Computed values

| compound | space group | theory | formation energy [eV atom⁻¹] | lab value |
|---|---|---|---|---|
| CrCsF4 | P4/mmm, No. 123 | r2SCAN+U | -3.1 | - |
| Na2SnS3 | C2/m | DFT (PBE) | -0.9 | - |
| In5Pd6Li5 | R-3m, No. 166 | r2SCAN+rVV10 | -0.6 | - |
| SrLi2P4O12 | C2, No. 5 | HSE06 hybrid DFT | -2.5 | - |
| CeMnSi2 | Cmcm | r2SCAN meta-GGA | -0.7 | - |
| Fe4MnTa | F-43m, No. 216 | r2SCAN meta-GGA | -0.1 | - |
| VMoF6 | Imma | r2SCAN+U | -3.0 | - |
| HgCdO2 | Cm | r2SCAN meta-GGA | -0.8 | - |
| full-Heusler GaNbNi2 | - | r2SCAN meta-GGA | -0.4 | - |
| NbAcRa2O6 | C2/m, No. 12 | r2SCAN meta-GGA | -3.2 | - |
| C3S2Cl3F | P-1 | r2SCAN+D4 | -0.3 | - |
| spinel cadmium aluminum oxide | - | r2SCAN meta-GGA | -2.7 | formation enthalpy -1917 kJ/mol (298 K, Kubaschewski's thermochemical tables) |
| LaPdO3 | Pnma | DFT (PBE) | -1.9 | - |
| Rh2Ti | P6_422, No. 181 | DFT (PBE) | -0.5 | - |
| NiY2Si2 | C2/m, No. 12 | r2SCAN meta-GGA | -0.9 | - |
| AlGaBi2O6 | Cm, No. 8 | r2SCAN+rVV10 | -2.0 | - |
| Pd2MnCl6 | P-31m, No. 162 | r2SCAN+U+rVV10 | -0.9 | - |
| PbBaNa2 | Fm-3m, No. 225 | r2SCAN+rVV10 | -0.4 | - |
| CrCaLiF6 | P-31c, No. 163 | r2SCAN meta-GGA | -3.5 | - |
| P2Te3 | Cm, No. 8 | r2SCAN+rVV10 | 0.2 | - |
| Mo6IrSi | Pm-3 | DFT (PBE) | -0.2 | - |
| Tl3Dy5 | P6_3/mcm, No. 193 | DFT (PBE) | -0.3 | - |
| Cd3CrZr2 | Pc, No. 7 | DFT (PBE) | 0.1 | - |
| NpB2C | R-3m, No. 166 | DFT (PBE) | -0.3 | - |